DFT results

CeCl2F6 (C2/m); HSE; calculated VBM–CBM gap 2.2 eV
zinc-blende cadmium selenide, start: r²SCAN; GW (G0W0 from r2SCAN); calculated VBM–CBM gap 1.7 eV; vs observed: band gap 1.7 eV (sphalerite, 300 K, direct)
RuPSe (P21/c); HSE; calculated VBM–CBM gap 2.0 eV
Sr2PdH6 (Fm-3m), spin-paired calculation; r²SCAN; calculated VBM–CBM gap 0.0 eV
MoSeS (molybdenum sulfide selenide) (P-6m2); HSE06+D3; calculated VBM–CBM gap 1.3 eV; vs observed: MoSeS (P3m1): optical gap 1.68 eV (film, 1 layer, photoluminescence)
BaSbS2F (Pc); HSE; calculated VBM–CBM gap 2.2 eV
YP2O6F (I212121); HSE; calculated VBM–CBM gap 7.3 eV
Sc2Ni2Sn (Immm); r²SCAN; calculated VBM–CBM gap 0.0 eV